Computed values

r2SCAN+rVV10 run on Tl4TaS4I (P63) finished: atomic volume = 32.1 Å³ per atom
HSE06 run on Rb2NaLuF6 (No. 14) finished: atomic volume = 17.5 Å³ per atom
HSE06 run on Lu2TaO5(OH) (No. 7) finished: atomic volume = 11.5 Å³ per atom
r²SCAN run on ordered SrHf0.5Zr0.5O3 (No. 14) finished: atomic volume = 13.8 Å³ per atom
r²SCAN run on K5NiOTe2 (No. 4) finished: atomic volume = 34.1 Å³ per atom
r²SCAN run on Hf4Ni3Au (Amm2) finished: atomic volume = 17.0 Å³ per atom
r2SCAN+rVV10 run on InTeI (No. 14) finished: atomic volume = 39.0 Å³ per atom [lab value: volume 38.96 Å³/atom (diffraction)]
r2SCAN+rVV10 run on InP3 (R-3m) finished: atomic volume = 20.0 Å³ per atom [lab value: volume 19.79 Å³/atom (diffraction)]
r2SCAN+rVV10 run on GdMn2 (No. 227) finished: atomic volume = 20.1 Å³ per atom
r2SCAN+rVV10 run on LuCuCl4 (No. 88) finished: atomic volume = 21.0 Å³ per atom
r²SCAN run on K2MoF6 (No. 139) finished: atomic volume = 16.2 Å³ per atom
r2SCAN+U run on BaCe2ThO6 (P-3m1) finished: atomic volume = 16.6 Å³ per atom